First-principles data

Compound  Symmetry  Case  Theory  Result  measured
triclinic Hf3 La2 Lu2 O12  P-1, No. 2  -  DFT-PBE  computed energy band gap 4.2 eV  -
Sc2ZrAs2Se2  P21/m  -  DFT-r2SCAN  density ρ 4.97 g cm⁻³; decomposition energy (negative if stable) 50 meV atom⁻¹; cohesive energy (E_coh) 5.09 eV/atom; N(EF) 0.08 per eV per atom  -
orthorhombic C8 Th1  Pmmm, No. 47  -  r²SCAN+rVV10  net spin moment 0.0 μ_B/atom  -
monoclinic B1 C2 Lu1 Mg1  Cm, No. 8  -  DFT-r2SCAN  atomic volume 13 Å³ per atom  -
trigonal Br3 Mg2 Mn1 P1  P3m1, No. 156  -  DFT-r2SCAN  atomic volume 24 Å³ per atom  -
LiF  P6422  -  DFT-HSE06  computed energy band gap 10.3 eV  LiF (NaCl structure, Fm-3m): band gap = 13.6 eV
Cs3Zn4Sb5O18  C2/m  -  r²SCAN+rVV10  modulus of rigidity 25 GPa; Young's modulus 65 GPa  -
monoclinic Cl2 K2 O6  P2_1/m, No. 11  -  DFT-r2SCAN  atomic volume 17 Å³ per atom  Cl2 K2 O6 (Pnma): volume = 17.35 Å³/atom (296 K, diffraction)
orthorhombic Cu1 Rb1 S3 Zr1  Cmmm, No. 65  -  DFT-HSE06  computed energy band gap 1.4 eV  Cu1 Rb1 S3 Zr1 (Cmcm): band gap = 1.44 eV (diffuse reflectance)
rhombohedral Rb2 S4 Sb1 Sc1  R-3m, No. 166  -  DFT-HSE06  computed direct gap Eg^dir 2.32 eV  -
hexagonal Si (silicon)  P6_122, No. 178  -  LAK  atomic volume 22 Å³ per atom  Si (Fd-3m): volume = 20.02 Å³/atom (diffraction)
hexagonal BiFeO3 (bismuth ferrite)  P6_3/mmc, No. 194  -  r²SCAN+U  bulk elastic modulus 159 GPa  BiFeO3 (R3c): bulk modulus = 100 GPa (powder, synchrotron XRD in a diamond anvil cell at room temperature)
rhombohedral Ni3 O6 Sr2  R-3c, No. 167  -  r²SCAN+U  formation energy -1.7 eV/atom  -
NaCuF3  Pbam  -  DFT-r2SCAN  formation energy -2.3 eV/atom  -
Co2RuPd2  I4/mmm  -  DFT-r2SCAN  maximum local magnetic moment 2.12 Bohr magnetons; volume magnetization μ0M 0.00 T; unsigned degree of spin polarisation at EF 0.0 %; energetic preference for ferromagnetism over the lowest-lying alternative ordering -20.7 meV per magnetic atom  -
hexagonal La1 Na1 Sn2 Zn2  P6_3/mmc, No. 194  ISPIN = 1  DFT-r2SCAN  modulus of rigidity 34 GPa; Young's modulus 80 GPa  -
tetragonal In1 Rb1 S2  I4/mcm, No. 140  -  an optimally tuned hybrid with spin-orbit coupling  computed energy band gap 4.0 eV  -
NiTa3S6  Cm  -  DFT-r2SCAN  density ρ 7.57 g cm⁻³; decomposition energy (negative if stable) 11 meV atom⁻¹; cohesive energy (E_coh) 5.77 eV/atom; N(EF) 0.26 per eV per atom  -
orthorhombic K2 Pt1 Se2  Immm, No. 71  -  r²SCAN+rVV10  atomic volume 26 Å³ per atom  -
CrCoP  Pnma  -  DFT-PBE  net spin moment 0.0 μ_B/atom  -
tetragonal Li2O (lithium oxide)  P4/nmm, No. 129  -  DFT-r2SCAN  density ρ 2.08 g cm⁻³; decomposition energy (negative if stable) 68 meV atom⁻¹; cohesive energy (E_coh) 3.91 eV/atom  Li2O (Fm-3m): density = 2013 kg/m³ (298 K), cohesive energy = 4.01 eV per atom (heats of formation)
cubic Hf2 Os1 Tc1  Fm-3m, No. 225  -  DFT-r2SCAN  net spin moment 0.0 μ_B/atom  -
Cs2MnPdCl6  P4/mmm  -  r²SCAN+U  computed energy band gap 1.0 eV  -
monoclinic Hf1 O3 Rb2  C2/m, No. 12  -  DFT-r2SCAN  r2SCAN-calculated ε_inf 3.44  -